Calculated properties

InAgYSr (No. 119) was studied in PBEsol, where its density of states within about 0.4 eV of the Fermi energy equals 0.634 states/eV per atom.
MnSc2S4 (No. 12) was studied in mBEEF, where its largest atomic spin magnetic moment equals 4.419 μB. Measurements on MnSc2S4 (cubic spinel, Fd-3m) find an ordered moment of 5.27 μB (single crystal, for Mn, 1.38 K, single-crystal neutron diffraction refinement).